Calculated properties

When ZrTiNi2Sn2 intermetallic in #115 is calculated with PBEsol, the V/N is 17.8 A^3/atom.

We ran PBE on hexagonal close-packed lutetium (remark: without LO-TO splitting) and found that its maximum zone-center phonon frequency (no LO-TO splitting) is 121 cm⁻¹.

When Hf2Ge in I4/mcm is calculated with r2SCAN, the V/N is 19.2 A^3/atom.

When tungsten phosphide in #187 is calculated with LDA (VWN), the calculated energy gap is 0.00 eV. As measured, WP (B31, Pnma) has a band gap of 0 eV (a metal, no gap).

We ran PET-MAD-S 1.6 (machine-learned potential) on magnesium aluminate spinel and found that its V/N is 9.4 A^3/atom. Experiment gives it a volume of 9.45 Å³/atom (diffraction).

We ran PBE on L12 PtCu3 (P = 9 GPa) (remark: doubtful) and found that its density of states N(E) averaged over approximately EF ± 0.2 eV is 0.467 states/eV per atom and its mean Fermi speed is 5.148 10⁵ m/s.

We ran PBEsol on TiNbN2 (titanium niobium nitride) in #164 and found that its density of states N(E) averaged over approximately EF ± 0.2 eV is 0.377 states/eV per atom, its GH is 166.4 GPa, its isotropic Young's modulus in the Voigt–Reuss–Hill (VRH) scheme is 424.6 GPa, its elastic stiffness c11 is 586.1 GPa, its elastic stiffness c12 is 193.7 GPa and its elastic stiffness c13 is 159.6 GPa.

When Nb2W2C3 (niobium tungsten carbide) in #139 is calculated with r2SCAN, the lowest zone-center optical phonon frequency (negative if imaginary) is 93.49 cm⁻¹.

When TiTaCN in #123 is calculated with r2SCAN, the Debye temperature derived from elastic moduli is 680.0 K.

When 3C-silicon carbide (uniaxially strained by -2.4% along [110]) is calculated with Tersoff (force field), the energy relative to the unstrained structure is 8.450 meV atom⁻¹ and the σ (uniaxial, tension positive) is -10.86 GPa.

We ran MACE-MPA-0 (machine-learned potential) on Ta2VWC2 (tantalum vanadium tungsten carbide) in #156 (remark: without LO-TO splitting) and found that its maximum zone-center phonon frequency (no LO-TO splitting) is 604 cm⁻¹.

We ran LDA on ordered BeTe0.5Se0.5 in #115 and found that its Debye temperature derived from elastic moduli is 390.0 K.

We ran PBE on 2H-aluminum nitride (under biaxial strain of +1% in the (0001) plane) and found that its directional harmonic mean hole mass ⟨1/mh*⟩⁻¹ is 0.647 m₀, its energy relative to the unstrained structure is 2.830 meV atom⁻¹ and its ⟨σ∥⟩ (tension positive) is 4.312 GPa.

We ran HSE06 on zinc-blende ZnS in F-43m (+3% biaxial strain in the (001) plane, other dimensions held) and found that its calculated lowest direct bandgap is 3.142 eV. In the lab, unstrained ZnS (zinc blende, F-43m) shows a band gap of 3.68 eV (direct, bulk).

We ran r2SCAN on TaNbC (tantalum niobium carbide) in #156 and found that its V/N is 14.0 A^3/atom.

When K2HgO2 in I4/mmm is calculated with PBEsol, the calculated energy gap is 2.14 eV.